DFT results

At the HSE06@PBE level, H4MgZnO4 (C2/m) shows a calculated band gap of 4.98 eV.
According to LAK, Ti5C2N3 (C2/m) has a calculated band gap of 0.00 eV.
According to revPBE, Zr3Mg (Pm-3n) (remark: doubtful) has a density of states within about 0.2 eV of the Fermi level of 1.046 states/eV per atom.
According to PBE0@PBE, WMoTe4 (Pmma) (+1% uniaxial strain along [001], other dimensions held) has a calculated band gap of 1.79 eV.
According to DFT (LDA), Ge2V2Te5 (P-3m1) has a formation energy of -0.07 eV per atom.
According to hybrid DFT (HSE06), PbZnS2 (R-3m) (at 6 GPa) has a calculated smallest direct gap of 1.614 eV.
According to PBEsol+D3, Al4As3Sb (Pmm2) (on the lattice of Ga4As3Sb) has a calculated band gap of 0.70 eV.
At the DFT (PBEsol) level, TaVH (Cm) shows a density of states within about 0.2 eV of the Fermi level of 0.614 states/eV per atom and a mean Fermi velocity of 4.527 10⁵ m/s.
At the DFT (r2SCAN) level, AlFe2Si (Fm-3m) shows a density of states within about 0.2 eV of the Fermi level of 0.720 states/eV per atom and a mean Fermi velocity of 3.395 10⁵ m/s.
At the DFT (PBEsol) level, 2H-tungsten diselenide (+3% shear strain between [1-100] and [0001]) (remark: doubtful) shows an electron effective mass of 0.44 electron masses.
At the PBE+U level, Sr3BiCoO6 (R-3c) shows a volume of 14.5 Å³ per atom.
According to DFT (PBEsol), Zr2MoN3 (P-3m1) (-1.6% uniaxial strain along [0001]) has a lattice constant a of 3.199 Å, a lattice constant c of 7.450 Å, a density of 8.057 g/cm³, a mean distance to the nearest neighbour of 2.212 Å, a shortest distance from Zr to its first shell of neighbours of 2.219 Å and a longest distance from Zr to its first shell of neighbours of 2.272 Å.
According to SevenNet-0 (machine-learned potential), Ge3Si7 (Cm) has a shear modulus (Hill average) of 37.64 GPa, a Young's modulus (Hill average) of 97.28 GPa, a Poisson's ratio (Hill average) of 0.292, a Vickers hardness (empirical estimate) of 5.684 GPa, a longitudinal speed of sound in a polycrystal of 6.298 km/s and a transverse speed of sound in a polycrystal of 3.413 km/s.
At the r2SCANh level, sodium hexafluoroantimonate (Fm-3m) shows a calculated band gap of 6.96 eV.
At the SevenNet-l3i5 (machine-learned potential) level, Fe2AlB2 (Cmmm) shows a volume of 9.2 Å³ per atom. In the lab, Fe2AlB2 (Cmmm) shows a volume of 9.28 Å³/atom (diffraction).
At the DFT (PBE) level, K4P3 (Cmcm) (on the lattice of K4As3) shows a density of states within about 0.4 eV of the Fermi level of 0.268 states/eV per atom.